{"formula": "Sr2Ba2AsSe2I", "sg": "P2/m, no. 10", "xc": "PET-OMat-S+D3(BJ) (machine-learned potential)", "ΔH_f [eV/atom]": -1.8}
{"formula": "Pd10MoTa", "sg": "C2/m, no. 12", "xc": "r2SCAN meta-GGA", "volumetric mass density [g/cm³]": 12.35, "⟨d_NN⟩ [angstrom]": 2.711, "a-axis lattice constant [angstrom]": 7.885, "b [angstrom]": 7.869, "unit cell dimension c [angstrom]": 6.137, "angle between the a and c axes of the conventional cell [°]": 108.7}
{"formula": "Sn2AgIn2", "sg": "P-3m1, no. 164", "xc": "optB88-vdW", "near-Fermi-level density of states (DOS, window half-width ≈ 0.2 eV) [states/eV per atom]": 0.431}
{"formula": "AsTaO4", "sg": "Cm, no. 8", "xc": "HSE06 hybrid DFT", "atomic volume [Å³ per atom]": 14}
{"formula": "Mg2Hg3Se3Te2", "sg": "R3m", "xc": "DFT (PBEsol)", "calculated band-gap energy [eV]": 0.0}
{"formula": "Al6NbZr", "sg": "Cmmm, no. 65", "xc": "HISS+SOC", "near-Fermi-level density of states (DOS, window half-width ≈ 0.2 eV) [states/eV per atom]": 0.199}
{"formula": "AlCsSi", "sg": "P-6m2, no. 187", "xc": "GAM", "lowest Γ-point phonon frequency excluding acoustic modes (imaginary reported as negative) [1/cm]": 58.44}
{"formula": "NbLaBa2O6", "sg": "C2/m, no. 12", "case": "+2% uniaxial strain along [100], other dimensions held", "xc": "LC-ωPBE", "remark": "without LO-TO splitting", "top zone-centre optical mode [1/cm]": 793}
{"formula": "Mg3ZnZr4Rh4", "sg": "I4mm", "xc": "MACE-MPA-0 (machine-learned potential)", "bulk modulus B_0 [GPa]": 92}
{"formula": "BiScS3", "sg": "R3c, no. 161", "xc": "r2SCAN meta-GGA", "remark": "without LO-TO splitting", "top zone-centre optical mode [1/cm]": 341}
{"formula": "OsLuSi3", "sg": "I4mm, no. 107", "xc": "MACE-MPA-0 (machine-learned potential)", "remark": "without LO-TO splitting", "top zone-centre optical mode [1/cm]": 411}
{"formula": "TlKS3", "sg": "Cmc21, no. 36", "xc": "r²SCAN+D4+SOC", "atomic volume [Å³ per atom]": 26}
{"formula": "CuMgO2", "sg": "Cmme, no. 67", "case": "+1.5% uniaxial strain along [010]", "xc": "SevenNet-0 (machine-learned potential)", "atomic volume [Å³ per atom]": 10}
{"formula": "CuPdLa2Ge2", "sg": "P-6m2, no. 187", "case": "+2.4% uniaxial strain along [1-100], other dimensions held", "xc": "HISS", "near-Fermi-level density of states (DOS, window half-width ≈ 0.2 eV) [states/eV per atom]": 0.335, "ΔE vs. the undeformed cell [meV/atom]": 6.116, "σ_uniaxial (tensile > 0) [GPa]": 3.587}
{"formula": "Hf2Ta3WC6", "sg": "P-3m1", "xc": "DFT (PBEsol)", "calculated band-gap energy [eV]": 0.0}
{"formula": "BiNbO4 (bismuth niobate)", "sg": "Cmc21, no. 36", "case": "+2% biaxial strain in the (001) plane", "lab value": "unstrained BiNbO4 (phase not stated): band gap = 2.6 eV", "xc": "r²SCAN+D3(BJ)", "calculated band-gap energy [eV]": 2.7}
{"formula": "PdIn", "sg": "P63/mmc, no. 194", "xc": "HSE06 hybrid DFT", "near-Fermi-level density of states (DOS, window half-width ≈ 0.2 eV) [states/eV per atom]": 0.306, "⟨v_F⟩ [10⁵ m/s]": 10.16}
{"formula": "alpha-tin", "sg": "Fd-3m, no. 227", "case": "-1% biaxial strain in the (111) plane", "lab value": "unstrained Sn (Fd-3m): band gap = 0 eV (at an unstated temperature)", "xc": "HSE06 hybrid DFT", "calculated band-gap energy [eV]": 0.0}
{"formula": "SnHgPb2Te4", "sg": "R3m, no. 160", "xc": "DFT (PBEsol)", "volumetric mass density [g/cm³]": 8.292, "⟨d_NN⟩ [angstrom]": 3.124, "a-axis lattice constant [angstrom]": 4.464, "unit cell dimension c [angstrom]": 43.31, "⟨d⟩ from the Hg site to its 6 NNs [angstrom]": 3.059}
{"formula": "BiCaNa", "sg": "F-43m, no. 216", "xc": "PET-OMat-S (machine-learned potential)", "lowest Γ-point phonon frequency excluding acoustic modes (imaginary reported as negative) [1/cm]": 129.9, "lattice thermal conductivity (κ_xx + κ_yy + κ_zz)/3 at 300 K [W/(m·K)]": 3.503, "Tr(κ_L)/3 at 300 K with zero isotopic mass variance [W/(m·K)]": 3.520}
{"formula": "Al2AgSc3", "sg": "P4/mmm, no. 123", "xc": "DFT-LDA", "atomic volume [Å³ per atom]": 18}
{"formula": "Mg2YSi2", "sg": "C2/m, no. 12", "xc": "DFT (PBEsol)", "near-Fermi-level density of states (DOS, window half-width ≈ 0.2 eV) [states/eV per atom]": 0.400, "intraband plasma frequency ω_p (isotropic average) [eV]": 4.887, "direction-averaged ρλ [10⁻¹⁶ Ω m²]": 14.89}
{"formula": "Tl3CO3F", "sg": "P63/m, no. 176", "xc": "DFT-LDA", "harmonic average of the effective mass of holes over crystal directions [m_0]": 0.985}
{"formula": "ZnMgSe2", "sg": "R3m, no. 160", "xc": "PBEsol+U", "electron effective mass [m_0]": 0.14}